In4NPAs2 in P1, P1 order with 50% unlike pairs by DFT (r2SCAN) => volume 24.1 Å³ per atom
defect chalcopyrite HgAl2Te4 by PET-OMAD-S (machine-learned potential) => volume 31.6 Å³ per atom
MoPd2NiGe2 in P-4m2 by DFT-PBEsol => volume 14.6 Å³ per atom
InAlO3 in C2/m, at 2 GPa by SevenNet-l3i5+D3(BJ) (machine-learned potential) => volume 11.8 Å³ per atom
W3AlC2 in P63/mmc by LAK => volume 12.6 Å³ per atom
PdCuNiSn in F-43m, at 7.5 GPa by DFT-PBEsol => volume 13.6 Å³ per atom
In2GaSb3 in Imm2 by PET-MAD-S 1.6 (machine-learned potential) => volume 32.9 Å³ per atom
NiAs-type chromium monotelluride, +2% uniaxial strain along [11-20] by MACE-MPA-0 (machine-learned potential) => volume 23.4 Å³ per atom; vs expt.: unstrained CrTe (P63/mmc): volume = 21.31 Å³/atom (diffraction)